Crystal; Space group; System; Functional; Remark; Result; measured
Ni3PdRu2GeSi2; Ama2, #40; -; r²SCAN; -; V/N 12.4 Å3/atom; -
InAl2Ga2Sb5; Cc; -; HSE06; -; formation energy from the elements -0.25 eV atom⁻¹; -
VTiN2; R-3m, #166; -; WC; -; D(E) averaged from about 0.2 eV below to about 0.2 eV above EF 0.587 states/eV per atom; -
Al3CuPt4; P2/m, #10; -; HSE06; without LO-TO splitting; ω_max(Γ) 350 cm-1; -
MoZr2C2; P4/mbm, #127; -; PET-OMAD-S (machine-learned potential); without LO-TO splitting; ω_max(Γ) 577 cm-1; -
W2Nb2CN2; C2, #5; Imm2 order; r²SCAN; -; "a-axis lattice constant 6.117 angstrom; unit-cell parameter b 8.665 angstrom; lattice parameter c 4.305 angstrom; ρ 12.16 g cm⁻³; mean distance to the closest neighbouring atom 2.149 angstrom"; -
WRh2; I4/mmm; -; HSE06; without LO-TO splitting; ω_max(Γ) 228 cm-1; -
Sn2NiCo4Au; Amm2, #38; -; r²SCAN; -; net spin moment 0.67 μB/atom; -
Al6WTi; C2/m, #12; +1% uniaxial strain along [100]; WC; -; D(E) averaged from about 0.2 eV below to about 0.2 eV above EF 0.238 states/eV per atom; -
gamma-TeO2; P212121; -; rVV10; doubtful: it relaxed to a cell whose proportions differ from the given one's by over 8%; V/N 15.6 Å3/atom; volume = 15.23 Å³/atom (diffraction)
Sr2RhCoSi2; P-4m2; -; r²SCAN; -; V/N 24.0 Å3/atom; -
Ag2HgPbSe4; Pmn21; -; GGA-PBEsol; -; V/N 28.1 Å3/atom; -
double perovskite AlSr2SbO6; -; -; MS2; -; calculated E_gap 2.72 eV; -
MgIr2Sc4; R-3m, #166; -; vdW-DF-C09; -; D(E) averaged from about 0.2 eV below to about 0.2 eV above EF 0.868 states/eV per atom; -
La3LuCu4Sn2; Amm2; -; GGA-PBEsol; -; V/N 22.1 Å3/atom; -
MoW3O12; I4mm, #107; -; HSE06; -; V/N 13.9 Å3/atom; -